CdC6H6O6N2·5H2O (C2/c): calculated and measured properties

### Volume
| source | value | notes |
|---|---|---|
| r²SCAN+rVV10 | 8.56 Å³/atom | calculated |
| experiment | 9.24 Å³/atom | 293 K, diffraction |